Crystal; Space group; Case; experiment; Method; Remark; Volume [Å3/atom]
Sc2GaAlO6; P-6m2; at 12 GPa; -; LDA; -; 10
MgHgS2; R3m, no. 160; +3% equibiaxial strain in (0001); -; LDA; -; 24
hcp Ir; P63/mmc; -2% biaxial strain in the (0001) plane; unstrained Ir (Fm-3m): volume = 14.15 Å³/atom (diffraction); PET-MAD-S 1.6 (machine-learned potential); -; 14
orthorhombic barium hydride; -; -; volume = 18.54 Å³/atom (diffraction); MACE-MPA-0+D3(BJ) (machine-learned potential); -; 18
RhCoAl2; C2/m, no. 12; -; -; r2SCAN; "not the ground state; doubtful"; 13
potassium chloride (KCl); -; at 2 gigapascals; KCl (Fm-3m) at ambient pressure: volume = 31.15 Å³/atom (diffraction); PW91; -; 29
NbWMo; P3m1; -; -; PET-OMat-S (machine-learned potential); -; 17
WNbAl10; P312, no. 149; -; -; LDA; -; 15